DFT results

[DFT-PBEsol] TiRuCu2 (P4/mmm): electrical resistivity at 300 K = 13.9 μΩ cm
[r2SCAN+D3(BJ)] SnGeSSe3 (Pm): ρ = 5.347 g cm⁻³, mean nearest-neighbor separation = 2.538 angstrom, cell length a = 6.362 angstrom, b lattice parameter = 3.671 angstrom, unit-cell edge length c = 12.24 angstrom, lattice angle β of the conventional cell = 90.28 degrees
[PBEsol+D3(BJ)] boron trichloride (BCl3) (P6_3/m), at 1 GPa: V/N = 21.8 Å3/atom [observed: BCl3 (P63/m) at ambient pressure: volume 26.21 Å³/atom (diffraction)]
[mBEEF] Ga2AlN3 (I-4m2), -1.5% biaxial strain in the (110) plane: theoretical E_gap = 2.97 eV [observed: Ga2AlN3 (alloy, P63mc): band gap 4.09 eV (film, photoluminescence peak)]
[DFT-HSE06] ZrNbAs (I4/mmm), +0.8% biaxial strain in the (001) plane: V/N = 18.4 Å3/atom
[DFT-HSE06] SnSiGe2 (Pmm2), at 4.5 GPa: theoretical E_gap = 0.32 eV
[DFT-PBEsol] Hf2ZrTaN4 (Pmm2): V/N = 11.2 Å3/atom
[DFT-r2SCAN] TiFeB2 (Amm2): V/N = 9.3 Å3/atom
[DFT-PBEsol] Rh3PdPt2O6 (C2/m): V/N = 11.7 Å3/atom
[GW (G0W0 from HSE06)] CsKH2S2 (Pm), +1% biaxial strain in the (100) plane: theoretical direct gap Eg,dir = 5.738 eV
[r2SCAN+rVV10] TiCr2CN2 (P3m1): formation enthalpy = -0.63 eV atom⁻¹
[DFT-HSE06] YCuHfS4 (Imma), on the lattice of ScCuHfS4: theoretical direct gap Eg,dir = 0.753 eV